DFT results

Task: estimate the PBE+D3 result for α-SeO$_2$.
Answer: atomic volume 15 Å3/atom
In the lab, it shows a volume of 14.75 Å³/atom (286 K, diffraction).

Task: estimate the DFT (LDA) result for wakefieldite (VYO$_4$).
Answer: atomic volume 13 Å3/atom
In experiments on it, the volume is 13.28 Å³/atom (diffraction).

Q: What does MS2 give for MgB4 [Pnma]?
A: The atomic volume is 9 Å3/atom.
As measured, MgB4 (Pnma) has a volume of 9.04 Å³/atom (diffraction).

Q: What does BEEF-vdW give for Al$_2$Yb [Fd-3m]?
A: The atomic volume is 20 Å3/atom.

Task: estimate the r2SCANh result for β-LiAl [Fd-3m].
Answer: atomic volume 16 Å3/atom

Task: estimate the r2SCAN+D3 result for BiCu$_3$O$_8$Se$_2$Cl francisite.
Answer: atomic volume 15 Å3/atom
Experimentally, it has a volume of 14.73 Å³/atom (diffraction).

Task: estimate the vdW-DF3-opt2 result for A15 IrCr$_3$.
Answer: atomic volume 12 Å3/atom
Experimentally, IrCr3 (Pm-3n) has a volume of 12.71 Å³/atom (diffraction).

Q: What does BLYP give for EuF2 [Fm-3m]?
A: The atomic volume is 17 Å3/atom.
In the lab, EuF2 (Fm-3m) shows a volume of 16.23 Å³/atom (diffraction).

Q: What does RPBE give for D03 GaFe$_3$ [Fm-3m]?
A: The atomic volume is 12 Å3/atom.
Measurements on GaFe3 (Pm-3m) find a volume of 12.67 Å³/atom (diffraction).

Q: What does vdW-DF-cx give for Heusler Mn2VAl [Fm-3m]?
A: The atomic volume is 12 Å3/atom.

Q: What does revPBE+D3 give for Rb3Ti3O(PO4)3(P2O7) [Pca21]?
A: The atomic volume is 14 Å3/atom.

Task: estimate the RPBE result for Fe$_{14}$Y$_2$B [P4$_2$/mnm].
Answer: atomic volume 14 Å3/atom
Experimentally, it has a volume of 13.54 Å³/atom (diffraction).

Task: estimate the r2SCAN0 result for L21 InMnNi$_2$.
Answer: atomic volume 14 Å3/atom
As measured, it has a volume of 13.96 Å³/atom (diffraction).

Task: estimate the revPBE result for HgGdCsSe$_3$ [Cmcm].
Answer: atomic volume 35 Å3/atom
Experiment gives it a volume of 31.44 Å³/atom (153 K, diffraction).

Task: estimate the vdW-DF3-opt2 result for O3-VLiO$_2$.
Answer: atomic volume 9 Å3/atom

Q: What does BLYP give for Ga$_2$Ru [Fddd]?
A: The atomic volume is 15 Å3/atom.

Q: What does revPBE give for A15 Mo$_3$Si?
A: The atomic volume is 15 Å3/atom.
Measurements on it find a volume of 14.61 Å³/atom (diffraction).

Q: What does LAK give for delafossite InCuO$_2$ [R-3m]?
A: The atomic volume is 14 Å3/atom.
Experimentally, InCuO2 (R-3m) has a volume of 13.60 Å³/atom (diffraction).

Task: estimate the DFT-r2SCAN result for rock salt YbTe.
Answer: atomic volume 31 Å3/atom
Experiment gives YbTe (Fm-3m) a volume of 32.31 Å³/atom (diffraction).

Q: What does HSEsol give for Sm2Mn3Sb4S12 [C2/m]?
A: The atomic volume is 21 Å3/atom.
In experiments on it, the volume is 22.05 Å³/atom (293 K, diffraction).

Task: estimate the rev-vdW-DF2 result for monoclinic KClO$_3$.
Answer: atomic volume 17 Å3/atom
As measured, it has a volume of 17.05 Å³/atom (diffraction).

Q: What does r2SCAN+D3 give for copper metaborate B₂CuO₄?
A: The atomic volume is 9 Å3/atom.
As measured, it has a volume of 8.90 Å³/atom (diffraction).

Task: estimate the OFR2 result for B3 BeSe.
Answer: atomic volume 17 Å3/atom

Q: What does r2SCAN+rVV10 give for β-UO$_3$ (remark: it relaxed far from the starting structure)?
A: The atomic volume is 14 Å3/atom.
Experimentally, UO3 (Pm-3m) has a volume of 17.82 Å³/atom (diffraction).

Task: estimate the BEEF-vdW result for TlSe-type InTlTe$_2$.
Answer: atomic volume 36 Å3/atom
In the lab, InTlTe2 (I4/mcm) shows a volume of 32.28 Å³/atom (diffraction).

Q: What does DFT-PBEsol give for K2Mn(SO4)2·2H2O [P-1]?
A: The atomic volume is 12 Å3/atom.
Experimentally, K2Mn(SO4)2·2H2O (P-1) has a volume of 11.94 Å³/atom (diffraction).

Q: What does vdW-DF3-opt2 give for fluorite-type SrCl2 [Fm-3m]?
A: The atomic volume is 28 Å3/atom.
Experimentally, SrCl2 (Fm-3m) has a volume of 28.30 Å³/atom (diffraction).

Task: estimate the BEEF-vdW result for beta-MnB.
Answer: atomic volume 8 Å3/atom
Experiment gives it a volume of 8.58 Å³/atom (diffraction).

Task: estimate the DFT-HSE06 result for Ba4B11O20F [Cmc21].
Answer: atomic volume 12 Å3/atom
When it is measured, the volume is 12.04 Å³/atom (296 K, diffraction).

Q: What does vdW-DF-cx give for Ga$_3$Pr$_3$Ge$_2$O$_{10}$S$_3$ [P-62c]?
A: The atomic volume is 15 Å3/atom.

Task: estimate the rVV10 result for half-Heusler ZnLiN.
Answer: atomic volume 10 Å3/atom
In experiments on ZnLiN (F-43m), the volume is 9.67 Å³/atom (diffraction).

Q: What does optB86b-vdW give for orthorhombic InLaO$_3$ [Pnma]?
A: The atomic volume is 14 Å3/atom.
Experimentally, it has a volume of 13.97 Å³/atom (295 K, diffraction).